Computed values

Hf2N2S (P-3m1) by r²SCAN (remark: without LO-TO splitting) -> highest-frequency Γ mode without LO–TO splitting 628 1/cm
Hf4GaSi (I422) by MACE-MPA-0 (machine-learned potential) (remark: without LO-TO splitting) -> highest-frequency Γ mode without LO–TO splitting 223 1/cm
TaNiGa (P-6m2) by PBEsol (remark: without LO-TO splitting) -> highest-frequency Γ mode without LO–TO splitting 292 1/cm
10H-ZnS, (0001) in-plane biaxial strain of -2.4%, no out-of-plane cell relaxation by PBEsol (remark: without LO-TO splitting) -> highest-frequency Γ mode without LO–TO splitting 359 1/cm; vs measured: unstrained ZnS (F-43m): highest zone-centre phonon 277 cm⁻¹ (Raman scattering at room temperature)
InAl4AsSb4 (R3m), cell parameters taken from InGa4AsSb4 by r²SCAN (remark: without LO-TO splitting) -> highest-frequency Γ mode without LO–TO splitting 358 1/cm
In2GaAlAs3P (Cm), -1% (001) biaxial strain by r²SCAN (remark: without LO-TO splitting) -> highest-frequency Γ mode without LO–TO splitting 360 1/cm
Mg2Mn5STe6 (R3m) by r²SCAN (remark: not the ground state; without LO-TO splitting) -> highest-frequency Γ mode without LO–TO splitting 362 1/cm
Ga3AlAsSb3 (P3m1), uniaxially strained by -2% along [11-20] by PET-OMAD-S (machine-learned potential) (remark: without LO-TO splitting) -> highest-frequency Γ mode without LO–TO splitting 325 1/cm